crystal; symmetry; case; observed; theory; remark; calculated smallest direct gap [eV]
CO2; Pa-3; -; -; vdW-DF-cx; -; 7.654
Pb4CdS4Se; R3m, No. 160; +1.5% strain applied along the [11-20] axis; -; HSE06; -; 1.024
AlHg2RbTe4; I222, No. 23; -; -; evGW@r2SCAN; -; 2.635
AlAg2NaF6; Fm-3m, No. 225; at p = 1.5 GPa; -; LDA; -; 2.345
YHBrI; P-3m1; -; -; evGW0@r2SCAN; -; 5.186
Ag2Rb5KBr4; C2/m, No. 12; -; -; RS-DDH; -; 3.313
LaLuO3; Pnma; -3.6% biaxial strain in the (100) plane; LaLuO3 (Pnma): optical gap = 5.6 eV (at an unstated temperature, on a single crystal); HSE06@PBE; doubtful: a single step from semilocal orbitals may not be sound here; 7.348
C5H3At2N; Fmm2; -; -; DD-PBE0; -; 4.681
RbInP; C2/m; -; -; MN12-SX; -; 0.960
WMo3Zr2O16; P1, No. 1; +1% equibiaxial strain in (001); -; HSE06; -; 4.479
cubic Rb2TeBr6; -; -; -; r2SCAN0; -; 3.739
Sb2Te3; R-3c, No. 167; -2% strain applied along the [1-100] axis; -; TM; -; 0.499